DFT results

PdNa2C2 (space group P-3m1, trigonal), +2.4% biaxial strain in the (0001) plane
functional: LDA
volume: 17.8 Å3/atom

Cd2SSe (space group P3m1, trigonal), +3% uniaxial strain along [0001]
functional: PBE
min. optical phonon freq. at Γ (imag. as negative): 38.84 cm⁻¹

SnPbK2F6 (space group P4/mmm, tetragonal)
functional: SevenNet-0 (machine-learned potential)
volume: 21.9 Å3/atom

SrCaRu2O6 (space group Imm2), +1.5% uniaxial strain along [100], other dimensions held
functional: PBEsol
density of states N(E) averaged over approximately E_F ± 0.2 eV: 0.526 states/eV per atom
spin polarization near the Fermi level: -25.07 %
highest spin magnetic moment among all atomic sites: 0.977 μB
strain energy: 2.009 meV atom⁻¹
σ_uniaxial (tensile > 0): 4.008 GPa

Fe4MnW (space group P63mc, hexagonal)
functional: PBEsol
ΔE_f: 0.00 eV/atom

scandium oxide (space group R-3c, rhombohedral), at 4 GPa
functional: r2SCAN
computed smallest direct gap: 4.908 eV
expt.: Sc2O3 (cubic, Ia-3) at ambient pressure: band gap 6.0 eV

tungsten dichloride dioxide (space group Pmc21, orthorhombic), -2% uniaxial strain along [100]
functional: LDA
remark: doubtful
direction-averaged hole mass m_h (harmonic mean): 1.650 m₀

ThSbSe (space group P4/nmm, tetragonal)
functional: SevenNet-0 (machine-learned potential)
c44: 19.75 GPa
ν_H: 0.361
longitudinal wave velocity of the polycrystalline aggregate: 3.382 km s⁻¹
S-wave velocity of the polycrystalline material: 1.578 km s⁻¹
Debye temperature Θ_D from the average sound velocity: 176.4 K

Mn10Sr2BaO17 (space group R-3m, rhombohedral)
functional: PBE+U
highest spin magnetic moment among all atomic sites: 4.460 μB

3C-silicon carbide, -0.5% biaxial strain in the (001) plane
functional: GFN1-xTB (tight binding)
volume: 11.2 Å3/atom
expt.: unstrained SiC (F-43m): volume 10.35 Å³/atom (diffraction)

CrNO4 (space group Cmcm, orthorhombic)
functional: r2SCAN
density of states N(E) averaged over approximately E_F ± 0.4 eV: 0.297 states/eV per atom
spin polarization near the Fermi level: 91.84 %
highest spin magnetic moment among all atomic sites: 1.549 μB

Si2GeSn (space group Pmm2, orthorhombic)
functional: PBE0
remark: doubtful: the step to a band edge, which was taken from another method's bands, may not hold here
computed smallest direct gap: 1.560 eV

Zn2PdTi (space group P4/mmm, tetragonal), -0.8% biaxial strain in the (100) plane
functional: PBEsol
density of states N(E) averaged over approximately E_F ± 0.2 eV: 0.813 states/eV per atom
mean carrier speed at the Fermi energy: 3.421 10⁵ m/s
strain energy: 0.522 meV atom⁻¹
average of the two in-plane principal stresses (tension taken as positive): -0.503 GPa

tin telluride (space group Cmcm, orthorhombic)
functional: rev-vdW-DF2
lattice parameter a: 4.510 angstrom
cell parameter along the b axis: 12.38 angstrom
lattice parameter c: 4.565 angstrom
mass density: 6.421 g cm⁻³
average nearest-neighbor distance ⟨d_NN⟩: 2.945 angstrom
shortest Te–X distance (X in the first shell): 2.945 angstrom
expt.: SnTe (Fm-3m): density 6.48 g/cm³

MoWO6 (space group Pm, monoclinic), -1.5% biaxial strain in the (001) plane
functional: revPBE
remark: doubtful
direction-averaged hole mass m_h (harmonic mean): 1.687 m₀

AlBNP (space group P-6m2, hexagonal)
functional: RPBE+D3
computed smallest direct gap: 0.540 eV

Pd4PtCo4Fe3 (space group Pmm2, orthorhombic), -2.25% biaxial strain in the (010) plane
functional: MACE-MPA-0 (machine-learned potential)
strain energy: 10.89 meV atom⁻¹
average of the two in-plane principal stresses (tension taken as positive): -5.999 GPa

SnSi2Ge3 (space group Cm), Cm order with 44% unlike pairs
functional: r2SCAN
remark: doubtful: the gap is so narrow that the bands may be inverted
average electron effective mass: 0.08 m₀

Nb2S3Te (space group Pmn21)
functional: PBE+D3(BJ)
ΔE_f: -0.99 eV/atom

niobium diselenide, 2D form, -1.2% biaxial strain in its plane
functional: PBEsol
min. optical phonon freq. at Γ (imag. as negative): 125.8 cm⁻¹

GaNi3Li2 (space group R-3m, rhombohedral)
functional: PBEsol
incompressibility: 107 GPa

Cd2Mg3Se3Te2 (space group R3m)
functional: MACE-MPA-0 (machine-learned potential)
incompressibility: 40 GPa

VSeTe, 2D form, +3% uniaxial strain along a shortest lattice vector, other dimensions held
functional: PBE
net spin moment: 0.33 Bohr magnetons per atom

LiYOSe (space group P3m1, trigonal)
functional: MACE-MPA-0 (machine-learned potential)
ΔE_f: -2.21 eV/atom

WNbS4, 2D form
functional: PBE+SOC
density of states N(E) averaged over approximately E_F ± 0.2 eV: 0.445 states/eV per atom

Ga4PAs2Sb (space group Pmm2)
functional: MACE-MPA-0 (machine-learned potential)
min. optical phonon freq. at Γ (imag. as negative): 58.11 cm⁻¹

Mo5Ta3Si8 (space group Pmm2, orthorhombic)
functional: PBE
density of states N(E) averaged over approximately E_F ± 0.4 eV: 0.512 states/eV per atom

SiSn (space group P63mc)
functional: GFN1-xTB (tight binding)
incompressibility: 64 GPa

Hg2Au2O5 (space group P-3m1)
functional: PBE+D3(BJ)
density of states N(E) averaged over approximately E_F ± 0.2 eV: 0.427 states/eV per atom

Mn2Sr2O5 (space group P4/mmm, tetragonal), started as P4/mmm
functional: PBEsol
remark: not the ground state
ΔE_f: -2.33 eV/atom

SnGeSi2O8 (space group Cmm2, orthorhombic)
functional: HSE06
computed bandgap: 4.36 eV

TaAg3 (space group Pm-3m)
functional: PBE
min. optical phonon freq. at Γ (imag. as negative): 65.06 cm⁻¹